SmNi2Ge2 (I4/mmm): calculated and measured properties

Lattice constant c. Calculations give 9.873 Å with PBEsol. Experiment gives 9.84 Å (single crystal, 295 K, single-crystal X-ray diffraction) and 9.809 Å (CeAl2Ga2 type).

Lattice constant a. Calculations give 4.054 Å with PBEsol. Experiment gives 4.086 Å (CeAl2Ga2 type) and 4.098 Å (single crystal, 295 K, single-crystal X-ray diffraction).